Calculated properties

Compound  Space group  Functional  Atomic volume [A^3/atom]  experiment
D022 MoNi3  I4/mmm  MACE-MPA-0 (machine-learned potential)  12.0  MoNi3 (Pmmn): volume = 11.90 Å³/atom (diffraction)
ZrIn2N2  No. 166  r²SCAN+D3(BJ)  17.4  -